When Mg₅B [P6/mmm, No. 191] is calculated with PBE, the formation energy from the elements is 0.34 eV per atom.
As measured, InSe (P63/mmc) has a band gap of 1.34 eV (as the energy of the lowest free exciton, at 17 K, by optical absorption, on a single crystal). When β-InSe is calculated with HSE06 with spin-orbit coupling, the calculated Eg is 1.05 eV.
We ran HSE06 on CsRbH₂Br₄ [C2/m, No. 12] and found that its calculated Eg is 5.55 eV.
We ran r2SCAN on CuSb₅S₈ [P1̄, No. 2] and found that its optical dielectric constant is 11.61.
We ran DD-r2SCANH with spin-orbit coupling on Hg₄B₆O₁₃ [I4̄3m, No. 217] and found that its DD-r2SCANH minimum direct gap minus fundamental gap is 0.03 eV.
We ran at 0 K, r2SCAN on hexagonal Rb₂GeF₆ [P6₃mc, No. 186] and found that its maximum clamped Pockels coefficient r^S is 0.47 pm/V, its clamped n³r along the optimal direction is 1.4 pm/V and its maximum clamped n³r/ε (ε along the applied field) is 0.24 pm/V.
When BaPd₂As₄ [I4/mmm, No. 139] is calculated with r2SCAN, the density ρ is 6.51 g/cm^3, the formation energy ΔEcp relative to the most competing phases is 115 meV atom⁻¹, the atomisation energy per atom is 3.67 eV per atom and the density of states at the Fermi level is 0.30 per eV per atom.
When Li₅AgAs₂ [Pmmn, No. 59] is calculated with a calculation of effective masses (r2SCAN on HSE06's structure, without spin-orbit coupling), the hole effective mass in the lightest direction is 0.11 m_0, the mh* along the heaviest direction is 3.01 m_0, the splitting between the top two valence bands at the VBM is 0.20 eV, the minimum energy separation to the next conduction band for states near the CBM is 1.45 eV, the smallest separation ΔE_min to the next band for near-edge hole states is 0.07 eV and the direction-averaged effective mass of electrons or holes, whichever is heavier (r2SCAN) is 0.30 m_0.
Measurements on CaAl4 (phase not stated) find a density of 2.33 g/cm³ (X-ray density). When CaAl₄ [I4/mmm, No. 139] is calculated with r2SCAN, the density ρ is 2.34 g/cm^3, the formation energy ΔEcp relative to the most competing phases is -10 meV atom⁻¹ and the density of states at the Fermi level is 0.28 per eV per atom.
We ran r2SCAN+rVV10 on In₂(CH₃)₄(B₁₂H₁₂) [P1̄, No. 2] and found that its volume per atom is 8.8 Å3/atom.
When K₂Na(IO₃)₃ [P3c1, No. 158] is calculated with r2SCAN, the formation energy from the elements is -0.96 eV per atom.
We ran r2SCAN+rVV10 on Zr2Be2GeSi [P-6m2] and found that its volume per atom is 14.8 Å3/atom.